2H delafossite CuAlO2 was studied in HSE06, where its theoretical band gap equals 3.48 eV.
SrSnSe2 [No. 123] was studied in r2SCAN (remark: doubtful: the cell and its end members may not have kept one structure), where its energy of mixing from SnSe and SrSe in the Fm-3m structure equals 17.27 meV/atom.
Within rVV10, NbPtMo2Se8 [Pmm2] (remark: without LO-TO splitting) is found to have a highest zone-center phonon frequency of 291 cm⁻¹.
PtCdAg2 [No. 187] was studied in r2SCAN, where its density of states within about 0.2 eV of the Fermi level equals 0.351 states/eV per atom, its mean Fermi velocity equals 9.289 10⁵ m/s, its Drude plasma energy (mean over directions) equals 6.902 eV, its Drude plasma energy (in the basal plane) equals 7.500 eV, its Drude plasma energy (along c) equals 5.517 eV and its resistivity times mean free path, ρλ (mean over directions) equals 10.11 10⁻¹⁶ Ω m².
Within r2SCAN+SOC, Tl3VSe3S [R3m] (remark: doubtful) is found to have a mean electron effective mass of 1.39 electron masses.
Within HSE06, wolframite-type MgMoO4 (under biaxial strain of -2.4% in the (001) plane) is found to have a theoretical band gap of 3.94 eV. Experiment gives MgMoO4 (C2/m) an optical gap of 4.97 eV (the energy at which the edge's Urbach tails converge, from 100 to 500 K, by optical absorption, on a single crystal).
Within HSE06, Ba3SrPb2S8 [No. 5] (constrained to the Ba3SrSn2S8 lattice) is found to have a theoretical smallest direct gap of 2.654 eV.
Ta3W5 [Im-3m] was studied in r2SCAN, where its Poisson's ratio (Hill average) equals 0.343, its longitudinal speed of sound in a polycrystal equals 4.695 km/s, its transverse speed of sound in a polycrystal equals 2.294 km/s and its elastic Debye temperature equals 300.8 K.
As2S2Se [No. 166] (constrained to the Sb2S2Se lattice) was studied in r2SCAN+D3(BJ), where its theoretical band gap equals 0.47 eV. As measured, unstrained As2S2Se (amorphous) has an optical gap of 2.1 eV.
Mg2CdZnTe2Se2 [Pmm2] was studied in LDA (remark: doubtful), where its hole mass (harmonic mean over directions) equals 0.302 m_e.
Cs3Bi2Br9 [No. 164] (under biaxial strain of +1.5% in the (0001) plane) was studied in PET-OMat-S (machine-learned potential), where its energy relative to the unstrained cell equals 0.925 meV/atom and its mean in-plane stress, positive in tension equals 0.233 GPa.
Within HSE06, SrNbNO2 [P4mm] is found to have a volume of 14.0 Å³ per atom.
Cs2Al2N2S [No. 12] was studied in LDA, where its mean electron effective mass equals 0.48 electron masses.
zinc-blende SiGe [No. 216] was studied in r2SCANh, where its theoretical smallest direct gap equals 2.663 eV.
SiSSe [No. 12] (pressurized to 4 GPa) was studied in LDA, where its theoretical smallest direct gap equals 2.275 eV.
Within PET-MAD-S 1.6 (machine-learned potential), BaSrSTe [R3m] is found to have a lowest optical phonon at the zone centre (negative if imaginary) of 81.64 cm⁻¹.
Within r2SCAN, K2WO4 [No. 227] is found to have a theoretical band gap of 5.53 eV.
CoNiTe2O2 [No. 99] (ε_biax = +2.4% in the (001) plane, all other strains zero) was studied in PBEsol, where its lowest optical phonon at the zone centre (negative if imaginary) equals 44.04 cm⁻¹.
Ca2AuN [No. 166] was studied in r2SCAN0, where its theoretical smallest direct gap equals 2.305 eV.
Within LDA, MgNiCuZn [No. 216] (pressurized to 5 GPa) is found to have a density of states within about 0.2 eV of the Fermi level of 0.381 states/eV per atom and a mean Fermi velocity of 8.373 10⁵ m/s.
Au2SnS3 [No. 9] was studied in vdW-DF3-opt1, where its theoretical band gap equals 0.27 eV.
Cs2Ag2TiS4 [C222] was studied in PBEsol, where its volume equals 26.7 Å³ per atom. Experimentally, Cs2Ag2TiS4 (P42/mcm) has a volume of 27.35 Å³/atom (153 K, diffraction).
HgAlSF [No. 156] was studied in PET-MAD-S 1.6+D3(BJ) (machine-learned potential), where its formation energy equals -1.61 eV per atom.
2H-WS2 (+2.25% shear, axes [11-20] and [0001]) was studied in BEEF-vdW, where its energy relative to the unstrained cell equals 0.177 meV/atom and its shear stress equals 0.118 GPa.